DFT results

| Crystal | Space group | Case | expt. | Method | Remark | Result |
|---|---|---|---|---|---|---|
| HfZrCN | P3m1, No. 156 | -2.4% uniaxial strain parallel to [1-100] | - | optB88-vdW | - | DOS within ~0.2 eV of EF 0.306 states/eV per atom; Fermi-surface average of vF 5.238 10⁵ m/s; E_strain 9.406 meV atom⁻¹; uniaxial tensile stress (negative in compression) -10.16 GPa |
| Be₂TaVP₂ | P-6m2, No. 187 | - | - | PBEsol | - | DOS within ~0.2 eV of EF 0.802 states/eV per atom; degree of spin polarisation around EF 25.81 %; largest on-site spin moment 0.694 μ_B |
| Sr₂HfMnO₆ | P4/mmm, No. 123 | at a pressure of 20 GPa | - | r2SCAN | not the ground state; doubtful | DOS within ~0.2 eV of EF 0.036 states/eV per atom; degree of spin polarisation around EF 11.86 % |
| NbWMo₂ | P2/m, No. 10 | +2% (001) biaxial strain | - | revTPSS | - | DOS within ~0.2 eV of EF 0.467 states/eV per atom; Fermi-surface average of vF 7.115 10⁵ m/s; E_strain 16.01 meV atom⁻¹; mean in-plane normal stress in the tension-positive convention 8.035 GPa |
| La₂In | P6₃/mmc, No. 194 | - | - | PBEsol | - | DOS within ~0.2 eV of EF 1.520 states/eV per atom |
| HfTi₂VSi₄ | Pmm2, No. 25 | - | - | TPSS | - | DOS within ~0.2 eV of EF 0.535 states/eV per atom |
| fcc cobalt | - | - | Co (P63/mmc): plasma energy = 3.97 eV (Drude fit by eye to infrared optical constants), product of resistivity and mean free path = 12.2 10⁻¹⁶ Ω m² (film, by Fuchs' model, Fuchs-Sondheimer fit of resistivity against thickness); Co (cubic close-packed (fcc), nanocrystalline, Fm-3m): ordered moment = 1.8 μB (film, 21.6 nm, for Co, 300 K, SQUID magnetometry) | LDA (VWN) | - | DOS within ~0.2 eV of EF 1.182 states/eV per atom; Fermi-surface average of vF 3.631 10⁵ m/s; degree of spin polarisation around EF -69.81 %; largest on-site spin moment 1.592 μ_B; direction-averaged Drude plasma frequency 7.388 eV; direction-averaged ρλ 4.459 10⁻¹⁶ Ω m² |
| SnCd₃Se₂Te₂ | P4mm, No. 99 | +2% (001) biaxial strain | - | rev-vdW-DF2 | - | DOS within ~0.2 eV of EF 0.241 states/eV per atom; E_strain 6.604 meV atom⁻¹; mean in-plane normal stress in the tension-positive convention 2.046 GPa |
| RbScCuN₂ | P-4m2, No. 115 | [100]–[001] shear strain: +5.4% | - | PW91 | - | DOS within ~0.2 eV of EF 0.698 states/eV per atom; largest on-site spin moment 0.000 μ_B |
| tungsten ditelluride | - | atomically thin sheet, biaxially strained in plane by +1% | - | PBEsol | - | DOS within ~0.2 eV of EF 0.157 states/eV per atom; E_strain 2.985 meV atom⁻¹; average in-plane stress (tensile positive) 1.338 N/m |
| Cd4SSeTe2 | Pm | - | - | r2SCAN+rVV10 | - | DOS within ~0.2 eV of EF 0.163 states/eV per atom |
| WNi | P4/mmm, No. 123 | - | - | PBE | - | DOS within ~0.2 eV of EF 0.958 states/eV per atom; Fermi-surface average of vF 3.828 10⁵ m/s |